HSE06 gives CuZn4PS3 in P3m1 a theoretical electronic band gap of 0.80 eV.

r2SCAN+D4 predicts that orthorhombic GaHTe in Cmc21 has an average volume per atom of 22.1 Å^3/atom.

DD-RSH-CAM with spin-orbit coupling gives tetragonal ordered In0.5Al0.5Sb in P-4m2 a theoretical Eg^dir − Eg (DD-RSH-CAM) of 0.00 eV.

PBEsol, harmonic gives TiVSi4 in F222 a lowest Γ-point optical phonon frequency (PBEsol, negative if imaginary) of 188 cm⁻¹, a highest Γ-point phonon frequency without LO-TO splitting (PBEsol) of 470 cm⁻¹, a PBEsol frequency of the softest cell-doubling mode (negative values denote imaginary modes) of 123 cm⁻¹, a largest imaginary phonon frequency from PBEsol (shown as negative, 0 if none) of 0 cm⁻¹, a PBEsol highest phonon frequency ω_max of 470 cm⁻¹ and a ⟨ωph⟩ from PBEsol of 296 cm⁻¹.

r2SCAN gives tetragonal Ni2TbGe2 in I4/mmm an average volume per atom of 15.9 Å^3/atom.

r2SCAN gives rhombohedral RhBiO3 in R3c a mass per unit volume of 9.65 g/cm³, an energy above the convex hull of competing phases of 37 meV atom⁻¹ and an E_coh per atom of 4.31 eV per atom.

PBEsol, quasi-harmonic to first order predicts that cubic La4Ge3 in I-43d has a mean linear thermal expansivity at 300 K calculated with the PBEsol functional of 10.2 ppm/K, a DFT-PBEsol average linear TEC in the range 300–1000 K of 10.1 ppm/K, a mode-averaged Grüneisen parameter at 300 K calculated with the PBEsol functional of 1.12 and a PBEsol temperature derivative of pressure at constant volume at 300 K of 1.64 MPa/K.

r2SCAN gives orthorhombic Cd4AsSe2Cl in Pmn21 an average effective mass of the heavier carrier of 1.52 m₀.

r2SCAN predicts that tetragonal InRh4Tb3 in P4/mmm (remark: 4f moments left out) has a magnetic moment of 0.00 Bohr magnetons per atom.

r2SCAN predicts that hexagonal Mo3TlSe3 in P63/m has a formation enthalpy of -0.59 eV per atom.

r2SCAN predicts that NaSrAg2P2 in P-3m1 has an average volume per atom of 22.1 Å^3/atom.

PBEsol predicts that rhombohedral NbCaN2 in R-3m has an Allen–Dynes logarithmic average frequency of 22.4 meV, a λL (clean limit) of 58 nm, a superconducting coherence length in the clean limit of 15 nm, a superconducting gap variation over the Fermi surface of 20 % and a λ⟨ω²⟩ of 1364 meV².

r2SCAN predicts that Ni3InGaS2 in R-3m has a mass per unit volume of 6.59 g/cm³, an energy above the convex hull of competing phases of 70 meV atom⁻¹, an E_coh per atom of 4.02 eV per atom and a total density of states (TDOS) at EF of 0.31 per eV per atom.

r2SCAN predicts that RbOCN in Cmc21 has a formation enthalpy of -1.06 eV per atom.

r2SCAN+rVV10, averaged at 300 K gives Ca2Mn4As3P in P4mm an average hole effective mass of 0.89 m₀.

r2SCAN+rVV10 gives Li6Zn2O5 in C2/m an average volume per atom of 9.6 Å^3/atom.

r2SCAN+rVV10 gives HgAlS2 in Amm2 a formation enthalpy of -0.82 eV per atom.

r2SCAN+rVV10 gives monoclinic LuCBr in C2/m a lowest plasma energy ħω_p over all polarisations of 0.40 eV, a solar absorptance of a flat surface of 54 %, a −Re(ε)/Im(ε) at a wavelength of 633 nm of 0.00 and a reflectance (633 nm) of 35 %.

r2SCAN gives monoclinic Ni2Si5P7 in C2 a magnetic moment of 0.00 Bohr magnetons per atom.

r2SCAN gives half-Heusler TaFeSb in F-43m an average volume per atom of 17.2 Å^3/atom.

r2SCAN predicts that orthorhombic InLa3S6 in Pnn2 has a maximum longitudinal piezoelectric constant e33 of 0.79 C/m², a maximum longitudinal piezoelectric strain coefficient of 7.5 pC/N, a maximum piezoelectric voltage constant g33 of 38.3 mV m/N, a largest shear component of the piezoelectric tensor dij of 7.7 pC/N, a piezoelectric d coefficient for hydrostatic loading of 7.3 pC/N and a maximum thickness-mode coupling k_t² for longitudinal bulk acoustic waves of 2.9 %.

r2SCAN gives CuFeS2 in I-42d a magnetic moment of 0.00 Bohr magnetons per atom.

r2SCAN+rVV10 gives tetragonal Sr2Sb in I4/mmm an average volume per atom of 37.1 Å^3/atom. Measurements on it find a volume of 36.29 Å³/atom (diffraction).

r2SCAN+rVV10 gives monoclinic antimony oxychloride in C2/m an average volume per atom of 21.8 Å^3/atom. Measurements on SbOCl (P21/c) find a volume of 22.66 Å³/atom (diffraction).